First-principles data

According to GGA-PBEsol, AuNiS₂ (R3̄m) (remark: without LO-TO splitting) has a highest zone-center phonon of 419 cm-1.
According to HSE, Rb₅AgO₂Te (P4/mmm) has a calculated smallest direct gap of 2.415 eV.
According to DD-r²SCANH, Ba₂AuSb (R3̄m) has a calculated smallest direct gap of 1.420 eV.
According to GGA-PBEsol, CsScC₂S₆ (R3̄) has an elastic Debye temperature of 208.2 K.
At the HSE level, Cd₂HfZn₃ (P4/mmm) (keeping the Mg₂HfZn₃ lattice) shows a calculated band gap of 0.00 eV.
At the N12 level, Mn₅Ga (Cmmm) shows a magnetic moment of 0.60 μB/atom.
According to PET-OMat-S (machine-learned potential), Co2NiAl (P4/mmm) has a lowest optical phonon at the zone centre (negative if imaginary) of 171.4 cm⁻¹.
At the WC level, LaMnSi (P4/nmm) shows a density of states within about 0.2 eV of the Fermi level of 0.757 states/eV per atom, a spin polarisation near the Fermi level of -68.63 % and a largest spin moment on one atom of 1.824 μB. When it is measured, the ordered moment is 3.27 μB (powder, for Mn, 1.4 K, neutron diffraction).
According to vdW-DF3-opt2, YPtAg (Cmcm) has a volume of 20.2 Å³/atom.
At the HSE level, Ca₂AuGa (Fm3̄m) shows a lowest optical phonon at the zone centre (negative if imaginary) of 60.68 cm⁻¹.
According to rVV10, Sn₂PtSe₆ (P3̄1m) (ε_biax = -0.75% in the (0001) plane) has a lowest optical phonon at the zone centre (negative if imaginary) of 46.43 cm⁻¹.
According to MS-B86bl, IrCuSn4 (P4/mmm) has a volume of 21.6 Å³/atom.
According to SevenNet-0 (machine-learned potential), ScMo₅ (C2/m) (ε_biax = -0.75% in the (001) plane) has a volume of 17.0 Å³/atom.
According to DFT-LDA, Ca₂SnO₄ (calcium orthostannate) (Pbam) (P = 6 GPa) has a volume of 12.1 Å³/atom. In experiments on Ca2SnO4 (Pbam) at ambient pressure, the volume is 13.02 Å³/atom (diffraction).
At the r²SCAN+SOC level, TiMo₂AlN₄ (P3m1) shows a formation energy of -0.89 eV/atom.
At the MACE-MPA-0 (machine-learned potential) level, PbSnSeS (C2/m) shows a volume of 27.6 Å³/atom.